DFT results

[LDA] Ir5Al (P4/mmm, #123) (remark: without LO-TO splitting): highest phonon wavenumber at q = 0 (without LO–TO splitting) = 339 cm^-1
[SevenNet-0 (machine-learned potential)] SrAu3Pb (P4/nmm, #129) (remark: without LO-TO splitting): highest phonon wavenumber at q = 0 (without LO–TO splitting) = 157 cm^-1
[PBEsol] SrCd2Sn2 (P21/m, #11) (remark: without LO-TO splitting): highest phonon wavenumber at q = 0 (without LO–TO splitting) = 178 cm^-1
[SevenNet-l3i5 (machine-learned potential)] TiGaBr6 (R-3, #148) (remark: without LO-TO splitting): highest phonon wavenumber at q = 0 (without LO–TO splitting) = 205 cm^-1
[rVV10] Fe7Ni2 (P-3m1, #164) (remark: without LO-TO splitting): highest phonon wavenumber at q = 0 (without LO–TO splitting) = 268 cm^-1
[r2SCAN] Cs2LiNF6 (Fm-3m, #225), at a pressure of 3 GPa (remark: without LO-TO splitting): highest phonon wavenumber at q = 0 (without LO–TO splitting) = 459 cm^-1
[PBEsol] Ta4InC2As (P-6m2, #187) (remark: without LO-TO splitting): highest phonon wavenumber at q = 0 (without LO–TO splitting) = 664 cm^-1
[PBEsol] yttrium antimonide (P4/mmm, #123) (remark: without LO-TO splitting): highest phonon wavenumber at q = 0 (without LO–TO splitting) = 116 cm^-1
[PBEsol] TiV2W (Immm, #71) (remark: without LO-TO splitting): highest phonon wavenumber at q = 0 (without LO–TO splitting) = 289 cm^-1
[PET-MAD-S 1.6 (machine-learned potential)] Cs3AsO2S2 (Imm2, #44) (remark: without LO-TO splitting): highest phonon wavenumber at q = 0 (without LO–TO splitting) = 804 cm^-1
[HSE06] La3RhSe2 (I4/mmm, #139) (remark: without LO-TO splitting): highest phonon wavenumber at q = 0 (without LO–TO splitting) = 164 cm^-1
[vdW-DF-cx] Cs4HgP2 (R-3m) (remark: without LO-TO splitting): highest phonon wavenumber at q = 0 (without LO–TO splitting) = 356 cm^-1
[PET-OMat-S (machine-learned potential)] Ac2S2Te (P-3m1, #164) (remark: without LO-TO splitting): highest phonon wavenumber at q = 0 (without LO–TO splitting) = 235 cm^-1
[PET-OMat-S (machine-learned potential)] Zr6FeCu5 (Immm, #71) (remark: without LO-TO splitting): highest phonon wavenumber at q = 0 (without LO–TO splitting) = 203 cm^-1
[r2SCAN+D3(BJ)] β-tetrathiafulvalene (C6H4S4), at a pressure of 2 GPa (remark: without LO-TO splitting): highest phonon wavenumber at q = 0 (without LO–TO splitting) = 3248 cm^-1
[rev-vdW-DF2] ZrSeHBr (R3m) (remark: without LO-TO splitting): highest phonon wavenumber at q = 0 (without LO–TO splitting) = 1206 cm^-1
[MACE-MPA-0 (machine-learned potential)] TaCo2Al5 (I4/mmm, #139) (remark: without LO-TO splitting): highest phonon wavenumber at q = 0 (without LO–TO splitting) = 378 cm^-1
[PET-MAD-S 1.6 (machine-learned potential)] BeCu2F4 (I-42m) (remark: without LO-TO splitting): highest phonon wavenumber at q = 0 (without LO–TO splitting) = 796 cm^-1
[HSEsol] Y4BiS3 (I4/mmm, #139) (remark: without LO-TO splitting): highest phonon wavenumber at q = 0 (without LO–TO splitting) = 342 cm^-1
[PET-MAD-S 1.6 (machine-learned potential)] CdSn4Te5 (I4/mmm, #139) (remark: without LO-TO splitting): highest phonon wavenumber at q = 0 (without LO–TO splitting) = 120 cm^-1
[MACE-MPA-0 (machine-learned potential)] Co3Rh3Pt2 (Pmm2, #25) (remark: without LO-TO splitting): highest phonon wavenumber at q = 0 (without LO–TO splitting) = 229 cm^-1
[MACE-MPA-0 (machine-learned potential)] Sc2NiAl3 (R-3m) (remark: without LO-TO splitting): highest phonon wavenumber at q = 0 (without LO–TO splitting) = 389 cm^-1
[MACE-MPA-0 (machine-learned potential)] YVNi2Sn2 (R3m, #160) (remark: without LO-TO splitting): highest phonon wavenumber at q = 0 (without LO–TO splitting) = 244 cm^-1
[MACE-MPA-0 (machine-learned potential)] Cd4Bi2O (I4/mmm, #139) (remark: without LO-TO splitting): highest phonon wavenumber at q = 0 (without LO–TO splitting) = 315 cm^-1
[EAM (force field)] TaAlW2Mo2 (I4/mmm) (remark: without LO-TO splitting): highest phonon wavenumber at q = 0 (without LO–TO splitting) = 295 cm^-1
[PET-OMat-S (machine-learned potential)] TaCdCu (P4/nmm, #129) (remark: without LO-TO splitting): highest phonon wavenumber at q = 0 (without LO–TO splitting) = 190 cm^-1
[SevenNet-l3i5 (machine-learned potential)] Cu2ZnPbSe3Te (Cm, #8) (remark: without LO-TO splitting): highest phonon wavenumber at q = 0 (without LO–TO splitting) = 200 cm^-1
[PET-OMat-S (machine-learned potential)] Fe7Mn3PdNi3 (P4mm, #99) (remark: without LO-TO splitting): highest phonon wavenumber at q = 0 (without LO–TO splitting) = 277 cm^-1
[PET-MAD-S 1.6 (machine-learned potential)] Ca3Mg6BiSb2As3 (P31m, #157) (remark: without LO-TO splitting): highest phonon wavenumber at q = 0 (without LO–TO splitting) = 286 cm^-1
[PET-OMat-S (machine-learned potential)] Sc2GaZn (Fm-3m, #225) (remark: without LO-TO splitting): highest phonon wavenumber at q = 0 (without LO–TO splitting) = 226 cm^-1
[PBEsol+D3] CO2 (P42/mnm), at 2 GPa (remark: without LO-TO splitting): highest phonon wavenumber at q = 0 (without LO–TO splitting) = 2366 cm^-1; vs measured: CO2 (alpha-CO2 (cubic), Pa-3): highest zone-centre phonon 2344 cm⁻¹ (film, 65 K, infrared transmission spectroscopy)
[LDA] K2AgBr7 (I4/mmm) (remark: without LO-TO splitting): highest phonon wavenumber at q = 0 (without LO–TO splitting) = 258 cm^-1